{"formula": "trigonal Cd3MgSeTe3", "sg": "#156", "xc": "LDA", "calculated smallest direct gap [eV]": 0.447}
{"formula": "monoclinic RhNaCs2I4Br2", "sg": "#12", "xc": "DD-r2SCANH", "calculated smallest direct gap [eV]": 3.481}
{"formula": "MgCd3O4", "sg": "P-43m", "xc": "AM05", "calculated smallest direct gap [eV]": 0.514}
{"formula": "NaLiZnSnSe4", "sg": "Pc", "case": "on the lattice of NaLiZnGeSe4", "xc": "DD-r2SCANH", "calculated smallest direct gap [eV]": 3.128}
{"formula": "orthorhombic Al5As4Sb", "sg": "#44", "xc": "HSE06", "calculated smallest direct gap [eV]": 1.544}
{"formula": "monoclinic InRb2CsBr4", "sg": "#10", "case": "under uniaxial strain of +2.4% in the [010] direction", "xc": "TASK", "calculated smallest direct gap [eV]": 4.968}
{"formula": "tetragonal PbHgSe2", "sg": "#115", "xc": "r²SCAN", "calculated smallest direct gap [eV]": 0.992}
{"formula": "rhombohedral NiPtTi2Ge2", "sg": "#160", "xc": "CAM-B3LYP", "calculated smallest direct gap [eV]": 4.177}
{"formula": "Sb2S2Se", "sg": "R-3m", "xc": "PBE0-1/3", "calculated smallest direct gap [eV]": 1.919, "lab value": "Sb2S2Se (alloy, Pnma): band gap = 1.42 eV (film, optical transmission)"}
{"formula": "rhombohedral In7PAs6", "sg": "#160", "case": "external pressure of 2 GPa", "xc": "HSE06", "calculated smallest direct gap [eV]": 0.676}
{"formula": "orthorhombic Hf2BiNaO6", "sg": "#44", "case": "under uniaxial strain of +2% in the [001] direction", "xc": "vdW-DF3-opt1", "calculated smallest direct gap [eV]": 3.354}
{"formula": "Cs3TaO2S2", "sg": "Imm2", "case": "at 2 GPa", "xc": "DSH", "calculated smallest direct gap [eV]": 5.814}